We ran DFT (r2SCAN) on the (11-20) surface of GeC (P-6m2) (6.4 Å film) and found that its surface energy σ is 1.94 J/m2.
We ran DFT (PBEsol) on Ge1 Pb4 Se5 (I4, #79) and found that its bulk elastic modulus is 50 GPa.
We ran DFT (PBEsol) on Hf6CrSnPb (P-6) and found that its volume per atom is 20.7 Å³/atom.
We ran DFT (r2SCAN) on stannite-type Cu$_2$CoGeS$_4$ (remark: not the ground state) and found that its largest on-site spin moment is 2.324 μB.
When a slab model of the (110) surface of Al1 Pd1 Zr2 (thickness ≈ 11 Å, Si substituted for the outermost Al) is calculated with DFT (PBEsol), the computed band gap is 0.00 eV.
We ran hybrid DFT (HSE06) on a Pt-on-Sn substitution in stannite Cu$_2$HgSnSe$_4$ (substituted fraction x = 1/4) and found that its computed E$_{gap}$ (HOMO-LUMO) is 0.000 eV.
We ran BEEF-vdW on VNbO4 (Cmm2) and found that its net magnetization is 0.31 μ_B/atom.
We ran hybrid DFT (HSE06) on a neutral H interstitial in Cs3 F1 O4 S1 (P$\bar{4}$3m, #215) (36 atoms/cell) and found that its computed widest band gap in the vicinity of the Fermi level is 4.632 eV, its computed E$_{gap}$ (HOMO-LUMO) is 4.632 eV and its net spin magnetisation per cell is 1 μB.
We ran hybrid DFT (HSE06) on Fe2 Mn1 Ni3 (P4/nmm, #129) and found that its net magnetization is 1.91 μ_B/atom.
We ran DFT (PBEsol) on a Co9 Nb2 Ta1(0001) slab (R$\bar{3}$m, #166) (18.5 Å thick film) and found that its density of states within about 0.2 eV of the Fermi energy is 0.947 states/eV per atom, its degree of spin polarisation around E$_F$ is -22.28 % and its largest on-site spin moment is 1.048 μB.
When a neutral missing W atom in Ge3 Si1 Ti1 W1 (C2, #5) (relative to the pure elements, supercell of 36 atoms) is calculated with DFT (PBEsol), the formation energy is 1.19 eV.
We ran r2SCANh on In1 N6 Sc3 Y2 (Pm, #6) and found that its computed widest band gap in the vicinity of the Fermi level is 1.488 eV and its computed E$_{gap}$ (HOMO-LUMO) is 1.488 eV.
We ran hybrid DFT (HSE06) on K2PtCl6-type K$_2$TiCl$_6$ and found that its volume per atom is 27.5 Å³/atom. In experiments on K2TiCl6 (Fm-3m), the volume is 26.08 Å³/atom (diffraction).
When Bi2 Ca1 In3 (C2/c, #15) is calculated with DFT (r2SCAN), the cell parameter a is 12.22 Å, the lattice parameter b is 6.673 Å, the lattice parameter c is 9.385 Å, the density ρ is 7.565 g cm⁻³, the mean distance to the closest neighbouring atom is 3.172 Å and the conventional unit cell angle β is 113.0 degrees.
We ran HSE12 on Ca2PtAu (Amm2) and found that its density of states within about 0.4 eV of the Fermi energy is 0.304 states/eV per atom.
When a Bi1 In1 S2(010) slab (C2/m, #12) (9.3 Å thick film) is calculated with DFT (r2SCAN), the ionisation energy is 4.78 eV.
We ran SevenNet-0 (machine-learned potential) on an Ag$_\text{Ge}$ center in stannite copper zinc germanium sulfide (I$\bar{4}$2m, tetragonal) (1 in 4) and found that its ΔE$_{sub}$ is 1.82 eV.
When a neutral missing S atom (site 2 of 2) in Pb6 S2 Se1 Te3 (C2, #5) (relative to the pure elements, supercell of 36 atoms) is calculated with DFT (PBEsol), the formation energy is 2.18 eV.
When a Hg2 S4 Se1 Zn3(010) slab (Cm, #8) (5.9 Å thick film) is calculated with DFT (PBEsol), the electron affinity χ is 4.21 eV.
We ran CHGNet 0.3.0 (machine-learned potential) on a Mn1 Ni2 Zn1(110) slab (Fm$\bar{3}$m, #225) (6.0 Å thick film) and found that its surface energy σ is 1.13 J/m2.
When Ga2 S4 Zn1 (Cm, #8) is calculated with DFT (LDA), the computed band gap is 0.00 eV.
We ran DFT (PBEsol) on a Ca1 Sn1 Zn1(10$\bar{1}$0) slab (P6$_3$mc, #186) (8.0 Å thick film) and found that its surface energy σ is 1.25 J/m2.
When a vanadium-on-Nb substitution in I3 Nb1 O1 (C2, #5) (substituted fraction x = 1/6) is calculated with r2SCAN+rVV10, the ΔE$_{sub}$ is 1.15 eV.
We ran PET-OMat-S (machine-learned potential) on the (100) surface of SrPdAgSi2 (I-4m2) (4.3 Å film) and found that its surface energy σ is 0.80 J/m2.